At the GGA-PBEsol level, Ti6GaSb (space group Pm-3) shows a formation energy per atom of -0.37 eV atom⁻¹.
According to rev-vdW-DF2, alpha-stannous sulfide (space group Pnma) has an energy of exfoliation of 31.0 meV/Å², an ionisation energy of a free-standing layer of 4.79 eV, a net sheet magnetisation of a free-standing layer of 0 μB per nm², a theoretical ΔE (lowest direct gap − fundamental gap, free-standing 1L) of 0.03 eV and a theoretical Eg(monolayer) − Eg(bulk) of 0.66 eV.
At the r²SCAN level, Sc4FeAl3 (space group P4/mmm) shows a V/N of 18.6 Å3/atom.
At the r²SCAN level, a (001)-oriented Ba2CdTe3 surface (space group Pnma) shows an E_surf of 0.32 J/m².
At the r2SCAN+rVV10 level, a (01-15)-oriented ZnInSbTe surface (space group R3m) (remark: may be polar) shows an E_surf of 0.62 J/m².
At the r2SCAN+U+rVV10 level, LVPF (space group P-1) shows a compression modulus of 92 GPa.
According to rev-vdW-DF2, Li3YBi2 (space group P-3m1) has a V/N of 22.4 Å3/atom.
At the r²SCAN level, the (001) surface of Li6Sn2O7 (space group P-1) shows an E_surf of 0.63 J/m².
At the r²SCAN level, CdSb-type zinc monoarsenide shows a theoretical band-gap energy of 0.62 eV. Experiment gives it a band gap of 0.9 eV (diffuse reflectance).
According to G₀W₀@r2SCAN, before the exciton, Rb6Si2O7 (space group P2_1/c) has a one-shot GW bandgap before subtracting the exciton binding energy of 6.17 eV.
At the r²SCAN level, TlCuSe2 (space group I-42d) shows a crystallographic density Dx of 6.88 g cm⁻³, a formation energy ΔEcp relative to the most competing phases of -1 meV atom⁻¹, a cohesive energy Ec of 3.06 eV atom⁻¹ and a density of states at the Fermi energy of 0.03 per eV per atom. Measurements on it find a density of 7.11 g/cm³ (chalcopyrite, low-temperature form).
At the G₀W₀@HSE06 level, β-manganese(II) pyrovanadate shows a smallest same-spin direct gap from G0W0 on top of HSE06 of 2.66 eV, a splitting between majority- and minority-spin conduction band edges in HSE06-based G0W0 of 0.24 eV, an Eg (G0W0/HSE06) of 2.64 eV and a splitting between majority- and minority-spin valence band edges in HSE06-based G0W0 of 2.00 eV. When it is measured, the band gap is 1.75 eV (beta, monoclinic thortveitite-like, powder, UV-vis diffuse reflectance).